{"compound": "zinc(II) selenide (ZnSe)", "method": "r²SCAN+D3", "NAC-corrected ω_max at Γ [1/cm]": 253, "LO(Γ) frequency [1/cm]": 253, "observed": "zone-centre LO phonon 252 cm⁻¹"}
{"compound": "Heusler Ru2MnGa", "method": "GGA-PBE", "spin magnetic moment of Mn [μB]": 2.56}
{"compound": "D022 VNi3", "method": "MS2", "spin magnetic moment of V [μB]": 0.00, "spin magnetic moment of Ni [μB]": 0.00}
{"compound": "wolframite-type manganese(II) molybdate", "method": "r²SCAN+U", "a [Å]": 4.803, "b lattice parameter [Å]": 5.765, "c [Å]": 4.958, "lattice angle β [°]": 90.62}
{"compound": "chalcopyrite manganese germanium phosphide", "method": "r²SCAN", "V/N [Å³/atom]": 21}
{"compound": "L12 ScRh3", "method": "GGA-PBE", "V/N [Å³/atom]": 15, "observed": "volume 14.93 Å³/atom (diffraction)"}
{"compound": "K2PdSe10", "space_group": "Pbam", "method": "RPBE", "remark": "it relaxed far from the starting structure", "V/N [Å³/atom]": 40}
{"compound": "Ba4Ag3Ge20", "space_group": "No. 223", "method": "revPBE+D3", "longitudinal velocity of sound [km s⁻¹]": 3.85, "transverse acoustic velocity [km s⁻¹]": 1.95, "T_Debye [K]": 226, "observed": "Debye temperature 231 K (type-I clathrate, diffraction, powder XRD ADPs)"}
{"compound": "iridium(IV) selenide (IrSe2)", "space_group": "No. 62", "system": "structure relaxed at the r²SCAN level", "method": "LC-ωPBE", "calculated Eg (direct) [eV]": 5.17}
{"compound": "corundum-type Mg4Ta2O9", "space_group": "No. 165", "method": "r²SCAN", "a [Å]": 5.155, "c [Å]": 14.029, "observed": "a = 5.17, c = 14.143 Å (Nb2Mn4O9 type)"}
{"compound": "Zn3P2S8", "space_group": "No. 118", "method": "r²SCAN", "V/N [Å³/atom]": 21, "observed": "volume 21.31 Å³/atom (diffraction)"}
{"compound": "melilite-type distrontium magnesium disilicate", "method": "HSE06+D3", "a [Å]": 7.941, "c [Å]": 5.124, "observed": "a = 8.011, c = 5.164 Å (295 K, powder XRD)"}